Calculated properties

Measurements on Cu3PS4 (Pmn21) find a volume of 17.52 Å³/atom (diffraction). According to rVV10, Cu3PS4 in Pmn2_1 has a volume per atom of 18 Å3/atom.
According to revPBE+D3, D019 YAl3 has a volume per atom of 19 Å3/atom.
In the lab, CdIn2Te4 (I-4) shows a band gap of 1.27 eV (optical absorption). At the r²SCAN+rVV10 with independent particles and HSE06's gap, where absorption reaches 1 per μm level, defect chalcopyrite CdIn2Te4 (on the r2SCAN+rVV10 structure) shows a calculated Eg,opt of 1.72 eV.
In experiments on LaV2Al20 (Fd-3m), the volume is 16.99 Å³/atom (293 K, diffraction). At the r2SCAN level, LaV2Al20 in Fd-3m shows a volume per atom of 17 Å3/atom.
Experiment gives CaMgSi2O6 (C2/c) a volume of 10.98 Å³/atom (diffraction). At the optB86b-vdW level, clinopyroxene CaMgSi2O6 shows a volume per atom of 11 Å3/atom.
When HgTe (F-43m) is measured, a = 6.462 Å (zincblende, 298 K). According to HSE06+D3, coloradoite (HgTe) has a unit-cell parameter a of 6.448 Å.
According to r²SCAN+U+rVV10, cubic Cs2NaFeCl6 (remark: with HSE06's ε∞) has a frequency of the highest optical mode at Γ with LO–TO splitting of 309 1/cm.
At the PBE0 level, tetragonal FeTe in P4/nmm shows a calculated VBM–CBM gap of 2.8 eV.
In experiments on BeAl2O4 (Pnma), the band gap is 9.0 eV (approximate value). According to HISS, BeAl2O4 in Pnma (on the r2SCAN structure) has a calculated VBM–CBM gap of 9.6 eV.
Experimentally, GaBr3 (phase not stated) has a formation enthalpy of -92.4 kcal/mol (298 K). According to rVV10, GaBr3 in P2_1/c has a formation energy of -0.8 eV/atom.
Measurements on BeO (P63mc) find a highest zone-centre phonon of 1097 cm⁻¹ (bromellite, Raman). According to BLYP, wurtzite BeO in P6_3mc (remark: without LO-TO splitting) has a highest-frequency Γ mode without LO–TO splitting of 864 1/cm.
Experimentally, V2O3 (R-3c) has a shear modulus of 80.18 GPa (α-Al2O3 type (trigonal), single crystal, 273 K, Hill average, ultrasonic pulse), a Poisson's ratio of 0.294 (α-Al2O3 type (trigonal), single crystal, 298 K, Hill average, ultrasonic pulse), a C11 of 216 GPa (trigonal, single crystal, 293 K, ultrasonic), a C12 of 71 GPa (trigonal, single crystal, 293 K, ultrasonic) and a C13 of 148 GPa (trigonal, single crystal, 293 K, ultrasonic). At the r²SCAN+D4 level, corundum-type V2O3 in R-3c shows an isotropic shear modulus of 92.2 GPa, a Young's modulus (isotropic average) of 240 GPa, a ν (polycrystalline) of 0.304, an elastic constant C11 of 306 GPa, an elastic constant C12 of 120 GPa and an elastic constant C13 of 161 GPa.
Measurements on FeS2 (Pa-3) find a shear modulus of 125.8 GPa (pyrite), a Young's modulus of 286.8 GPa (pyrite, 298 K, average value), a Poisson's ratio of 0.16 (295 K, Voigt-Reuss-Hill average of measured elastic constants), a C11 of 385.4 GPa (pyrite, single crystal, 301 K) and a C12 of 32 GPa (single crystal, x-ray thermal diffuse scattering). At the r²SCAN0 level, pyrite FeS2 shows an isotropic shear modulus of 135 GPa, a Young's modulus (isotropic average) of 296 GPa, a ν (polycrystalline) of 0.0943, an elastic constant C11 of 341 GPa, an elastic constant C12 of 12.0 GPa and an elastic constant C13 of 12.0 GPa.
At the HSE06 level, FeV2O4 in Fd-3m shows an isotropic shear modulus of 59.4 GPa, a Young's modulus (isotropic average) of 161 GPa and a ν (polycrystalline) of 0.353.
At the vdW-DF3-opt2 level, Eu2ZnGe2OS6 in P-42_1m (remark: in its own antiferromagnetic order) shows a total magnetic moment per atom of 0.0 μ_B/atom.
Experimentally, CuCl (F-43m) has a = 5.41 Å (zincblende (B3), 298 K). According to r2SCAN, zinc-blende CuCl in F-43m has a unit-cell parameter a of 5.357 Å.